Calculated properties

* Yb₃SbN (Pm3̄m): r2SCAN meta-GGA modulus of elasticity in shear 55.9 GPa, Young's modulus 134 GPa
* Hf₅TaTe₂S (Amm2): DFT (PBE) net magnetization 0.0 μB/atom
* MnO (manganous oxide) (P6̄m2), start: HSE06: spin-polarised G0W0 from HSE06 (with PBE+U's spin-orbit coupling added) E_g (HSE06+G0W0+SOC) 3.64 eV, energy separation between spin-up and spin-down conduction band minima from one-shot GW on HSE06 with spin-orbit interaction 0.00 eV, energy of the lowest unoccupied d state above the CBM (G0W0 on HSE06, with SOC) 1.75 eV
* CsNiCrF₆ (Imma): r2SCAN meta-GGA net magnetization 0.0 μB/atom
* K2AgCuF6 (Fm-3m): r2SCAN meta-GGA J_s 0.00 T
* LuZrNi₂H₆ (Amm2): r2SCAN meta-GGA volume per atom 8 Å³/atom
* K₂OsBr₆ (dipotassium hexabromoosmate) (P2₁/c): a test of r²SCAN+rVV10's magnetic order (no splitting calculated) average altermagnetic splitting ⟨ΔE⟩ from HSE06 0.000 eV
* NaGdF4 (I41/a): DFT (PBE) ΔE_f -3.6 eV/atom [measured: NaGdF4 (alloy, P-6): formation enthalpy -2306 kJ/mol (298 K, oxide melt solution calorimetry)]